DFT results

Within r2SCAN meta-GGA, AgNi₄Er (F4̄3m) (remark: doubtful) is found to have a density of states within about 0.2 eV of the Fermi level of 0.770 states/eV per atom and a spin polarisation near the Fermi level of -54.77 %.

Experiment gives unstrained CrSi2 (P6222) a band gap of 0.3 eV (300 K). C40 CrSi₂ (+2.4% uniaxial strain along [0001], other dimensions held) was studied in r2SCAN meta-GGA, where its calculated band gap equals 0.60 eV.

PtSnS₄ (P2/m) was studied in PBE+D3(BJ), where its formation energy equals -0.52 eV per atom.

TaTiPb₂O₆ (P4/mmm) was studied in MACE-MPA-0 (machine-learned potential), where its lowest optical phonon at the zone centre (negative if imaginary) equals -36.26 cm⁻¹.

Within PET-MAD-S 1.6 (machine-learned potential), Au₁₀SrBa (P6/mmm) (-1.6% uniaxial strain along [0001]) is found to have a volume of 21.9 Å³ per atom.

When Fe0.5Pd0.5 (alloy, Fm-3m) is measured, the saturation moment per atom is 1.586 μB. PdFe (P6₃/mmc) was studied in DFT (PBE), where its magnetic moment equals 1.63 μB per atom.

Na₉Si₄ (Cmcm) was studied in PET-OMat-S (machine-learned potential) (remark: without LO-TO splitting), where its highest zone-center phonon equals 405 cm⁻¹.

Within MACE-MPA-0 (machine-learned potential), NiPd₂TiSi₄ (Pm) is found to have a volume of 14.3 Å³ per atom.

ZrNb5CN5 (P4mm) (-0.8% uniaxial strain along [001]) was studied in MACE-MPA-0 (machine-learned potential), where its volume equals 11.3 Å³ per atom.

Pt3Cd3Ga2 (Pmm2) (+1.6% uniaxial strain along [001]) was studied in optB86b-vdW, where its volume equals 18.2 Å³ per atom.

Hf₃CaBa₂O₉ (Cmmm) was studied in HSE06 hybrid DFT, where its calculated smallest direct gap equals 5.443 eV.

In the lab, Pd3La (Pm-3m) shows a volume of 18.85 Å³/atom (diffraction). Within DFT-LDA, L12 Pd₃La is found to have a volume of 17.4 Å³ per atom.

Within DFT (PBE), FeSe (P63/mmc) (no spin) is found to have a density of states within about 0.4 eV of the Fermi level of 1.121 states/eV per atom.

ZnCdO₂ (P3m1) (at 5 GPa) was studied in DFT (PBEsol), where its change in volume equals -3.893 %.

Within DFT (PBE), W₂CoFeO₈ (P2) (+1% biaxial strain in the (001) plane) is found to have a longest distance from Co to its first shell of neighbours of 2.164 Å and a strain normal to the (001) plane of -0.745 %.

CuPt-ordered GaInP₂ (+2% biaxial strain in the (0001) plane) was studied in DFT (PBE), where its energy relative to the unstrained cell equals 7.849 meV/atom and its mean in-plane stress, positive in tension equals 2.651 GPa.

IrCeSi₃ (I4mm) was studied in DFT (PBE), where its magnetic moment equals 0.09 μB per atom.

fluorite-type Al2Cu (Fm-3m) was studied in EAM (force field), where its energy relative to the C2/m structure equals 290.4 meV/atom.

Within r2SCAN meta-GGA, CoNiSi₂ (P4/mmm) is found to have a density of states within about 0.2 eV of the Fermi level of 0.523 states/eV per atom and a mean Fermi velocity of 4.225 10⁵ m/s.

Within SevenNet-l3i5 (machine-learned potential), AgCs₂SbI₆ (P4/mmm) (+2.4% biaxial strain in the (100) plane) is found to have a volume of 46.6 Å³ per atom.

Measurements on Mo0.25W0.75S2 (alloy, P63/mmc) find a band gap of 2.27 eV (1 layer, 300 K, scanning tunnelling spectroscopy). MoW₃S₈ (P6̄m2) (-3% biaxial strain in the (0001) plane) was studied in PBE0@PBE, where its calculated smallest direct gap equals 3.323 eV.

Ti₂ZrHfO₈ (Pm) was studied in HSE06 hybrid DFT, where its calculated smallest direct gap equals 5.063 eV.

CoGe (P2₁3) (on the lattice of CoSi) was studied in PET-MAD-S 1.6 (machine-learned potential) (remark: without LO-TO splitting), where its highest zone-center phonon equals 377 cm⁻¹.

SnSi₄C₅ (Imm2) was studied in DFT (PBEsol), where its volume equals 11.3 Å³ per atom.

1T-HfSe₂ was studied in DFT-LDA, where its lowest optical phonon at the zone centre (negative if imaginary) equals 100.3 cm⁻¹.

ZrHf₃O₈ (P1) (+1.5% biaxial strain in the (001) plane) was studied in DFT (PBEsol), where its mean in-plane stress, positive in tension equals 6.575 GPa.

Within DFT (PBEsol), ZnPbSSe (P3m1) is found to have an electron effective mass of 0.63 electron masses.

In the lab, unstrained PbI2 (hexagonal, P-3m1) shows a band gap of 2.32 eV (298 K). Within GW (G0W0 from LDA), 2H-PbI₂ (P3̄m1) (-2.25% biaxial strain in the (0001) plane) is found to have a calculated smallest direct gap of 3.130 eV.

NbTaN₂ (C2) was studied in DFT (PBEsol) (remark: doubtful), where its hole mass (harmonic mean over directions) equals 0.165 m_e.

As measured, Ta2O5 (Amm2) has a band gap of 4.0 eV (powder, diffuse reflectance). Within WC, B-Ta2O5 (C2/c) is found to have a calculated smallest direct gap of 3.219 eV.

In experiments on GeTe (R3m), the Poisson's ratio is 0.27 (resonant ultrasound spectroscopy at room temperature) and the transverse speed of sound is 1.8 km/s (polycrystal, resonant ultrasound spectroscopy). In experiments on GeTe (rhombohedral, R3m), the longitudinal speed of sound is 3.384 km/s (ceramic, 300 K, ultrasonic flaw detector). In experiments on GeTe (trigonal, distorted NaCl, R3m), the Debye temperature is 205 K (calorimetric, 3-D Debye fit to heat capacity, 50 K to room temperature). Within rev-vdW-DF2, cubic GeTe (Fm-3m) is found to have a Poisson's ratio (Hill average) of 0.175, a longitudinal speed of sound in a polycrystal of 4.108 km/s, a transverse speed of sound in a polycrystal of 2.579 km/s and an elastic Debye temperature of 278.4 K.

Within DFT (PBEsol), GeSi3 (P3m1) (at 0.5 GPa) (remark: doubtful: the gap is so narrow that the bands may be inverted) is found to have a hole mass (harmonic mean over directions) of 0.203 m_e.